Calculated properties

NiPtSi2 in Pmc21, in the CoNiSi2 lattice by r²SCAN => resistivity ρ at 300 K 14.7 uOhm cm
Ti6O in P-31m, uniaxial [0001] strain of +1.2% by PET-OMat-S (machine-learned potential) => volume 15.5 Å³/atom [measured: unstrained Ti6O (P-31m): volume = 15.43 Å³/atom (diffraction)]
InGa2AlAs4 in P3m1 by r²SCAN (remark: without LO-TO splitting) => highest phonon wavenumber at q = 0 (without LO–TO splitting) 369 1/cm
V2Nb in Fd-3m by optB88-vdW => volume 15.3 Å³/atom
1:2 ordered perovskite barium calcium tantalate by r²SCAN (remark: doubtful: two programs disagree under PBEsol) => static εr 45.1 [measured: static permittivity = 30 (perovskite, ceramic, microwave, 7 GHz)]
NbLaBa2O6 in I4/m by HSE => lattice constant a 6.062 Å, unit-cell edge length c 8.729 Å, density 6.239 g/cc, mean nearest-neighbor separation 2.187 Å
InSrBaAsO6 in F-43m by r²SCAN+D3(BJ)-ATM (remark: doubtful) => relative permittivity εr (electronic contribution, averaged over directions) 4.405, direction-averaged n(0) 2.099
Al2Ti in Cmcm by GGA-PBEsol => volume 15.8 Å³/atom [measured: Al2Ti (Cmmm): volume = 16.09 Å³/atom (diffraction)]